Task: estimate the DFT (r2SCAN) result for Hf₃Ni₄ in R-3, rhombohedral.
Answer: E_form -0.47 eV per atom

Q: What does SevenNet-0 (machine-learned potential) give for 6H-GeC (starting from the P63mc structure)?
A: The E_form is 0.41 eV per atom.

Task: estimate the optB88-vdW result for Cd7S4Se3 in R3m.
Answer: E_form -0.71 eV per atom

Task: estimate the PET-OMAD-S (machine-learned potential) result for AsGa₂AlSb₄ in P-4m2, tetragonal.
Answer: E_form 0.04 eV per atom

Q: What does DFT (PBE) give for Ba₂TiRuO₆ in Fm-3m, cubic?
A: The E_form is -2.48 eV per atom.

Task: estimate the DFT (PBE) result for WRu₃O₈ in Cmmm, orthorhombic.
Answer: E_form -1.32 eV per atom

Task: estimate the MACE-MPA-0 (machine-learned potential) result for Ba₄Zr₃SnO₁₂ in Im-3m, cubic.
Answer: E_form -3.12 eV per atom

Q: What does DFT (PBE) give for Sn₅C₄Ge in R3m, rhombohedral?
A: The E_form is 0.85 eV per atom.

Q: What does PBE+U give for CrFeNi₄O₈ in C2/m, monoclinic?
A: The E_form is -1.42 eV per atom.

Q: What does DFT (PBE) give for CdVO₃ in P4mm, tetragonal (remark: doubtful: it includes the strain energy of another functional's geometry)?
A: The E_form is -1.64 eV per atom.

Q: What does DFT-LDA give for HfZr₂N₃ in Immm, orthorhombic (remark: doubtful: it includes the strain energy of another functional's geometry)?
A: The E_form is -2.20 eV per atom.

Q: What does DFT (PBEsol) give for YSc₄In₃N₈ in Pm, monoclinic?
A: The E_form is -1.18 eV per atom.

Task: estimate the PET-OMat-S (machine-learned potential) result for Li₁₂ReMoN₈ in P-4m2, tetragonal.
Answer: E_form -0.75 eV per atom

Task: estimate the SevenNet-0 (machine-learned potential) result for Cs₂FI in P4/mbm, tetragonal.
Answer: E_form -2.09 eV per atom

Q: What does DFT (PBEsol) give for Pb₂HgZnS₄ in Cm, monoclinic?
A: The E_form is -0.43 eV per atom.

Task: estimate the DFT (PBE) result for HfTiO₄ in P4/nbm, tetragonal (starting space group: Pban).
Answer: E_form -3.28 eV per atom
When HfTiO4 (orthorhombic alpha-PbO2 type, disordered, Pbcn) is measured, the formation enthalpy is -2034 kJ/mol (powder, 298 K, oxide-melt solution calorimetry with tabulated oxide enthalpies).

Q: What does SevenNet-0 (machine-learned potential) give for LuGaO₃ in P6₃/mmc, hexagonal?
A: The E_form is -2.82 eV per atom.

Task: estimate the DFT (PBEsol) result for MoCoNi₂ in Pmmm, orthorhombic (remark: not the ground state).
Answer: E_form 0.05 eV per atom

Task: estimate the MACE-MPA-0 (machine-learned potential) result for PbHgSeTe in R3m, rhombohedral.
Answer: E_form -0.26 eV per atom

Q: What does SevenNet-0 (machine-learned potential) give for HfW₂ZrN₂ in P4mm, tetragonal (remark: doubtful: it relaxed to a cell whose proportions differ from the given one's by over 8%)?
A: The E_form is -0.50 eV per atom.

Task: estimate the DFT (r2SCAN) result for TiSnSi2O8 in P3 (P3 order with 88% unlike pairs) (remark: doubtful: it includes the strain energy of another functional's geometry).
Answer: E_form -2.67 eV per atom

Q: What does DFT (PBEsol) give for ThAu in Cmcm, orthorhombic?
A: The E_form is -0.61 eV per atom.

Task: estimate the PET-MAD-S 1.6 (machine-learned potential) result for K2PtC2 in P-3m1.
Answer: E_form -0.22 eV per atom

Task: estimate the revPBE result for Ta₄WC₅ in R-3m, rhombohedral (remark: doubtful: it includes the strain energy of another functional's geometry).
Answer: E_form -0.47 eV per atom

Q: What does DFT (PBE) give for KBiZr2Se6 in P4/mmm?
A: The E_form is -0.82 eV per atom.

Q: What does PW91 give for MoN in F-43m, cubic (remark: doubtful: it includes the strain energy of another functional's geometry)?
A: The E_form is -0.12 eV per atom.
In experiments on MoN (phase not stated), the formation enthalpy is -70 kJ/mol, or -0.363 eV/atom.

Q: What does PET-MAD-S 1.6 (machine-learned potential) give for Sc₂AgGeN₄ in P-6m2, hexagonal?
A: The E_form is -0.69 eV per atom.

Task: estimate the DFT-LDA result for AuInBr4 in C2/m (remark: doubtful: it includes the strain energy of another functional's geometry).
Answer: E_form -0.73 eV per atom

Task: estimate the DFT-LDA result for Cd₃Zn₄O₇ in Imm2, orthorhombic (remark: doubtful: it includes the strain energy of another functional's geometry).
Answer: E_form -1.37 eV per atom

Q: What does DFT (r2SCAN) give for WMo2GeSi5 in Cm?
A: The E_form is -0.33 eV per atom.

Task: estimate the MACE-MPA-0 (machine-learned potential) result for Sr₂MgReS₆ in Fm-3m, cubic.
Answer: E_form -0.97 eV per atom

Task: estimate the DFT (r2SCAN) result for Cr₃MoN₂ in Imm2, orthorhombic (remark: doubtful: it includes the strain energy of another functional's geometry).
Answer: E_form -0.20 eV per atom